{"compound": "D024 HfPd3", "experiment": "volume 15.57 Å³/atom (diffraction)", "method": "OFR2", "volume [Å³ per atom]": 15.5}
{"compound": "L12 TaRh3", "experiment": "volume 14.38 Å³/atom (diffraction)", "method": "rev-vdW-DF2", "volume [Å³ per atom]": 14.5}
{"compound": "Y-Sn compound Y5Sn3", "space_group": "P63/mcm, hexagonal", "experiment": "volume 28.03 Å³/atom (diffraction)", "method": "DFT (r2SCAN)", "volume [Å³ per atom]": 28.6}
{"compound": "Ti5Ge3 (titanium germanide)", "space_group": "P63/mcm, hexagonal", "experiment": "volume 16.06 Å³/atom (diffraction)", "method": "MACE-MPA-0 (a learned potential that was trained on PBE), at its own relaxed structure and not DFT's", "volume [Å³ per atom]": 16.2}
{"compound": "CsCu2I3 (cesium copper iodide)", "space_group": "Cmcm, orthorhombic", "experiment": "volume 34.94 Å³/atom (diffraction)", "method": "DFT (PBE)", "volume [Å³ per atom]": 37.5}
{"compound": "orthorhombic LaScO3", "space_group": "Pnma", "experiment": "volume 13.31 Å³/atom (diffraction)", "method": "MS2", "volume [Å³ per atom]": 13.2}
{"compound": "Hf3Ge2 (hafnium germanide)", "space_group": "P4/mbm, tetragonal", "method": "PBE0", "volume [Å³ per atom]": 18.8}
{"compound": "cubic GaV4Se8", "experiment": "volume 20.02 Å³/atom (diffraction)", "method": "SCAN", "volume [Å³ per atom]": 20.3}